First-principles data

CuAlGeSe4 (I-4), +2% biaxial strain in the (100) plane, other dimensions held by GGA-PBEsol -> mean electron effective mass 0.14 m_e
B₃N₂Sb (Imm2, No. 44), on the lattice of B3N2As by r²SCAN -> density of states within about 0.2 eV of the Fermi level 0.098 states/eV per atom
InAl₂N₂As (Imm2, No. 44) by PET-OMat-S (machine-learned potential) -> bulk modulus 98 GPa
NaMnAs (P4/nmm, No. 129), +2.4% biaxial strain in the (110) plane by GGA-PBE -> net magnetic moment 0.0 μB/atom
zinc-blende GaN (F-43m, No. 216), at 6 GPa by GGA-PBEsol -> static dielectric constant 10; vs expt.: GaN (zincblende, F-43m) at ambient pressure: static permittivity = 9.3
Ge7C (P3m1), +1.6% biaxial strain in the (0001) plane by r²SCAN (remark: doubtful: the k-mesh, or the interpolation on it, may be too coarse) -> density of states within about 0.2 eV of the Fermi level 0.065 states/eV per atom
Cs₂PtI₆ (Fm-3m, No. 225), -1.2% biaxial strain in the (001) plane by r²SCAN -> volume 42 Å³/atom; vs expt.: unstrained Cs2PtI6 (Fm-3m): volume = 40.73 Å³/atom (diffraction)
KMnO₂ (I-4, No. 82), on the lattice of KCoO2 by DFT-LDA -> largest spin moment on one atom 3.268 μB
AgSe (Pnma, No. 62), on the lattice of AgTe by GGA-PBE -> mean distance to the nearest neighbour 2.553 Å, mean distance from the Se site to its first shell of neighbours 2.870 Å
Na2MnOF4 (Cmc21) by PBE+U -> lattice constant a 3.713 Å, lattice constant b 11.44 Å, lattice constant c 10.72 Å
Ga₂NCl (P-6m2, No. 187), at 4 GPa by rev-vdW-DF2 -> change in volume -12.01 %
Al3PAsSb (Imm2), on the lattice of Ga3PAsSb by PET-MAD-S 1.6 (machine-learned potential) -> bulk modulus 68 GPa
GaS (R-3m, No. 166) by GW (G₀W₀@PBE) -> calculated smallest direct gap 2.609 eV; vs expt.: GaS (3-layer polytype, R-3m): band gap = 2.55 eV (film, room-temperature photoluminescence)
SnReSe₄ (P-3m1, No. 164) by rev-vdW-DF2 -> net magnetic moment 0.2 μB/atom
TaW5CN5 (P3m1) by PET-OMAD-S (machine-learned potential) -> lowest optical phonon at the zone centre (negative if imaginary) 36.74 cm⁻¹
NbMnB (P-62m, No. 189) by GGA-PBE -> density 7.885 g/cm³, mean distance to the nearest neighbour 2.284 Å, lattice constant a 6.127 Å, lattice constant c 3.084 Å, mean distance from the Mn site to its 12 nearest neighbours 2.514 Å
Ru₂CoPtAl₄ (P4/mmm, No. 123) by r²SCAN -> volume 13 Å³/atom
HfTi3Si8 (C222), -3.6% biaxial strain in the (001) plane by GGA-PBE -> longest distance from Si to its first shell of neighbours 3.294 Å, strain normal to the (001) plane 0.993 %
AlB₂N₂P (Imm2, No. 44), -3.6% biaxial strain in the (001) plane by SevenNet-l3i5 (machine-learned potential) (remark: doubtful: it relaxed to a cell whose proportions differ from the given one's by over 8%) -> volume 13 Å³/atom
ZrScAuGa (F-43m, No. 216) by PET-OMat-S (machine-learned potential) -> volume 20 Å³/atom
Mo by GGA-PBEsol -> density of states within about 0.2 eV of the Fermi level 0.622 states/eV per atom, mean Fermi velocity 8.048 10⁵ m/s, shear modulus (Hill average) 128.8 GPa, Young's modulus (Hill average) 335.2 GPa, elastic constant C11 497.8 GPa, elastic constant C12 171.6 GPa; vs expt.: shear modulus = 117 GPa (297 K), Young's modulus = 343 GPa (single crystal or bulk), C11 = 463.7 GPa (bcc, 298 K), C12 = 176 GPa (single crystal, 293 K, ultrasonic)
ZrTiN₂ (P4/mmm, No. 123) by GGA-PBE -> elastic Debye temperature 757.2 K
ZnCdSSe (Pm), -2% uniaxial strain along [010] by HSE06@PBE -> calculated band gap 1.8 eV; vs expt.: Cd0.5Zn0.5S0.5Se0.5 (wurtzite, P63mc): band gap = 2.45 eV (film, 300 K, optical transmission)
diamond (C), -1.5% biaxial strain in the (001) plane by r2SCAN+D3(BJ)-ATM (remark: without LO-TO splitting) -> highest zone-center phonon frequency 1368 cm-1; vs expt.: unstrained C (diamond, Fd-3m): highest zone-centre phonon = 1332 cm⁻¹ (single crystal, Raman)